Computed values

Compound, Space group, Case, Functional, Remark, Result, measured
Sc2SiTe, R3m, on the lattice of Sc2GeTe, DFT (PBEsol), -, resistivity at 300 K 32 μΩ cm, -
face-centered cubic Rh, -, -, DFT (PBEsol), -, volume 13 Å³/atom, volume 13.75 Å³/atom (diffraction)
FeZnSn2O6, R3, -, SevenNet-l3i5 (machine-learned potential), -, lowest optical phonon at the zone centre (negative if imaginary) 97.17 cm⁻¹, -
MoS₅SeW₂, "Cm, no. 8", -, optB88-vdW, doubtful: it includes the strain energy of another functional's geometry, formation energy -0.9 eV/atom, -
Rh2Cu3Al3, P-62m, -, hybrid DFT (HSE06), -, calculated band gap 0.0 eV, -
SrV2O6, C2/m, +1.6% biaxial strain in the (010) plane, DFT (PBEsol), -, calculated smallest direct gap 2.700 eV, -
A15 Nb₃Pt, "Pm3̄n, no. 223", -, HSE12s, -, density of states within about 0.2 eV of the Fermi level 1.002 states/eV per atom, -
GaHf₂N, "R3̄m, no. 166", -, rev-vdW-DF2, -, formation energy -1.2 eV/atom, -
Co₂NbSi₂Ta, "P4̄m2, no. 115", -, DFT (PBEsol), -, bulk modulus 214 GPa, -
ZnAlAsSe, R3m, -1.5% biaxial strain in the (0001) plane, DFT (PBEsol), -, calculated band gap 1.3 eV, -
Li₃O₄V, "I4̄2m, no. 121", -, optB86b-vdW, -, volume 11 Å³/atom, Li3O4V (Pmn21): volume 10.65 Å³/atom (diffraction)
NO₃Y₄, "Pm3̄m, no. 221", -, DFT (PBEsol), -, bulk modulus 169 GPa, -
LuMg₅Pd₃Zn₃, "Imm2, no. 44", -, PET-OMat-S (machine-learned potential), -, volume 18 Å³/atom, -
As₂HfRh₂Zr, "R3m, no. 160", -, DFT (r2SCAN), -, density 9.353 g/cm³; mean distance to the nearest neighbour 2.610 Å; lattice constant a 4.282 Å; lattice constant c 20.98 Å; mean distance from the As site to its 4 nearest neighbours 2.622 Å, -
AuNb₃, "P4/mmm, no. 123", -, DFT (LDA), -, volume 17 Å³/atom, AuNb3 (Pm-3n): volume 17.73 Å³/atom (diffraction)
Pt₂RhSn, "P4/mmm, no. 123", uniaxial strain ε = +1.2% along [110], DFT (r2SCAN), -, mean transverse strain -0.359 %, -